{"compound": "La2AgAuO4", "space_group": "P-1", "system": "1 + 1 superlattice", "method": "SevenNet-0+D3(BJ) (machine-learned potential)", "average volume per atom [Å³/atom]": 18}
{"compound": "Ti3Mn3O", "space_group": "P-31m, no. 162", "system": "m/n superlattice, m = 2, n = 2", "method": "PBEsol", "average volume per atom [Å³/atom]": 13}
{"compound": "AgIn2", "space_group": "P63/mmc, no. 194", "method": "HSE06", "average volume per atom [Å³/atom]": 23, "experimental value": "AgIn2 (I4/mcm): volume 22.17 Å³/atom (diffraction)"}
{"compound": "lanthanum triiodide", "space_group": "P63/m, no. 176", "method": "PBEsol", "average volume per atom [Å³/atom]": 38}